Simulation summary

With DFT-HSE06, we obtain for monoclinic Na2RbS6Sc3 (Cm) a lowest optical phonon at the zone centre (negative if imaginary) of 87.88 cm⁻¹.
Calculations on triclinic Br2NbTe2 (P-1) (on the lattice of NbSe2Br2) with HSE06+D3(BJ) yield a lowest optical phonon at the zone centre (negative if imaginary) of 73.46 cm⁻¹.
With DFT-HSE06, we obtain for cubic Ba2NbO6Sn (Fm-3m) an energy of formation of -2.5 eV/atom.
Calculations on CuPtB2 (I-4m2) (at 4.5 GPa) with DFT-HSE06 yield a calculated band gap of 0.0 eV.
Calculations on tetragonal LiNaO4Te (I-4) (+0.8% uniaxial strain along [110]) with DFT-HSE06 yield a lowest optical phonon at the zone centre (negative if imaginary) of 142.5 cm⁻¹.
Calculations on Ca4Sc6O13 (I-43m) with rigid-ion Morse (force field) yield a shear modulus (Hill average) of 15.05 GPa, a Young's modulus (Hill average) of 42.18 GPa, an elastic constant C11 of 86.21 GPa, an elastic constant C12 of 63.92 GPa, an elastic constant C44 of 18.40 GPa and a Poisson's ratio (Hill average) of 0.402.
Calculations on monoclinic Li2MgSnTe4 (P2/m) with DFT-r2SCAN yield a lowest optical phonon at the zone centre (negative if imaginary) of 37.65 cm⁻¹.
Calculations on cubic F6FeNb (Fm-3m) (-0.5% biaxial strain in the (001) plane) with DFT-r2SCAN (remark: doubtful: the run may have ended in a false, metastable or unconverged electronic or spin state; without LO-TO splitting) yield a top optical phonon of 569 cm-1.
With SevenNet-l3i5 (machine-learned potential), we obtain for trigonal AgCuF6 (P312) a lowest optical phonon at the zone centre (negative if imaginary) of 110.4 cm⁻¹.
Calculations on trigonal Al3In3NP5 (P3m1) with GFN1-xTB (tight binding) yield a volume of 22 Å³/atom.
Calculations on tetragonal Ga5In2Sb7 (I-4m2) with PET-OMAD-S (machine-learned potential) yield a bulk modulus of 46 GPa.
Calculations on tetragonal Br2Cs3N6Rb (P4) with DFT-r2SCAN yield an energy of formation of -0.8 eV/atom.
With TASK, we obtain for rhombohedral Mg3O7Zn4 (R3m) (+3% biaxial strain in the (0001) plane, other dimensions held) a calculated smallest direct gap of 2.614 eV.
Calculations on hexagonal vanadium diphosphide (VP2) (P6/mmm) with DFT (LDA) yield a calculated band gap of 0.0 eV.
Calculations on orthorhombic GaSTe (Cmcm) (at 4.5 GPa) with DFT-r2SCAN yield a calculated band gap of 0.0 eV.
Calculations on rhombohedral AlSSbZn (R3m) with PET-OMat-S (machine-learned potential) yield an energy of formation of -0.4 eV/atom.
Calculations on Sn8GeSi (I-4) with GFN1-xTB (tight binding) yield a volume of 31 Å³/atom.
Calculations on tetragonal CuIn3Lu (I4mm) with DFT-PBEsol yield a lowest optical phonon at the zone centre (negative if imaginary) of 40.00 cm⁻¹.
With BEEF-vdW, we obtain for MnNbVO6 (P1) (on the lattice of CuNbVO6) a net moment of 0.6 μB/atom.
Calculations on fluorite-type strontium chloride (Fm-3m) with MS0 yield a volume of 29 Å³/atom. When it is measured, the volume is 28.30 Å³/atom (diffraction).
With DFT-HSE06, we obtain for monoclinic N2ScY (C2/m) a calculated smallest direct gap of 1.549 eV and a hole mass (harmonic mean over directions) of 0.363 m_e.
With DFT-PBEsol, we obtain for PtTeO4 (I-4) an elastic constant C44 of 14.62 GPa, a Poisson's ratio (Hill average) of 0.315, a longitudinal speed of sound in a polycrystal of 2.802 km/s, a transverse speed of sound in a polycrystal of 1.457 km/s and an elastic Debye temperature of 196.6 K.
Calculations on hexagonal Li3P2SbSr3 (P-62m) with DFT-r2SCAN yield an energy of formation of -1.1 eV/atom.
With WC, we obtain for tetragonal AuPtTi (I4mm) a density of states within about 0.2 eV of the Fermi level of 0.474 states/eV per atom and a mean Fermi velocity of 3.996 10⁵ m/s.
Calculations on tetragonal AlGaNa2Se4 (I-4) with DFT-HSE06 (remark: doubtful: it includes the strain energy of another functional's geometry) yield an energy of mixing from NaAlSe2 and NaGaSe2 in the I-42d structure of 0.461 meV/atom.
Calculations on cubic Ba2S6TiZr (Fm-3m) with DFT-PBEsol (remark: without LO-TO splitting) yield a top optical phonon of 451 cm-1.
Calculations on orthorhombic GaH2K (Cmcm) with MACE-MPA-0 (machine-learned potential) yield an energy of formation of -0.3 eV/atom.
Calculations on rhombohedral Hg2S5SeZn4 (R3m) (+2% biaxial strain in the (0001) plane) with DFT-HSE06 yield a calculated band gap of 1.6 eV.
Calculations on tetragonal AgSc4Zr (P4/mmm) (on the lattice of MgSc4Zr) with DFT-HSE06 yield a density of states within about 0.2 eV of the Fermi level of 0.899 states/eV per atom.
Calculations on hexagonal Al3Ir2Lu (P6/mmm) with LAK yield a calculated band gap of 0.0 eV.
With DD-RSH-CAM, we obtain for rhombohedral scandium iodide (ScI3) (R-3) (+3% biaxial strain in the (0001) plane, other dimensions held) a calculated band gap of 4.1 eV.
Calculations on BaFe2SbAs (I4mm) (on the lattice of BaMn2SbAs) with DFT (LDA) yield a net moment of 0.1 μB/atom.